LAK gives tetragonal ScMg2CSb (P4/mmm) an average volume per atom of 18 A^3/atom.

r2SCAN+rVV10 predicts that rock-salt titanium(IV) carbide (Fm-3m) has an average volume per atom of 10 A^3/atom. Experimentally, it has a volume of 10.13 Å³/atom (diffraction).

DFT (r2SCAN) gives trigonal Nb6CO2 (P-31m) an average volume per atom of 14 A^3/atom.

DFT (r2SCAN) gives M-fergusonite lutetium orthoniobate an average volume per atom of 12 A^3/atom.

r2SCAN+D4 predicts that monoclinic ordered NbS2I0.5Br1.5 (Cm) has an average volume per atom of 25 A^3/atom.

r2SCAN+rVV10 predicts that hexagonal LiPdPt2B (P-62m) has an average volume per atom of 14 A^3/atom.

DFT (r2SCAN) gives hexagonal Ti2SiSb (P63/mmc) an average volume per atom of 19 A^3/atom.

DFT (r2SCAN) predicts that Suzuki-type Na6CdCl8 has an average volume per atom of 24 A^3/atom.

r2SCAN+D4 predicts that GaTeBr3Cl4 (P3) has an average volume per atom of 37 A^3/atom.

DFT (r2SCAN) gives rhombohedral LiNbTeS (R3m) an average volume per atom of 19 A^3/atom.

DFT (r2SCAN) gives orthorhombic YScRu2Rh2 (Imm2) an average volume per atom of 17 A^3/atom.

DFT (r2SCAN) predicts that alpha-LiMgP has an average volume per atom of 18 A^3/atom.

hybrid DFT (HSE06) gives triclinic CuCdSi3As5 (P1) an average volume per atom of 22 A^3/atom.

DFT (PBEsol) gives TlPb7S8 (Fm-3m) an average volume per atom of 25 A^3/atom.

DFT (r2SCAN) gives cubic Mg3Co4Ge4 (I-43m) an average volume per atom of 16 A^3/atom.

DFT (r2SCAN) predicts that monoclinic La2C2Cl (C2/c) has an average volume per atom of 21 A^3/atom.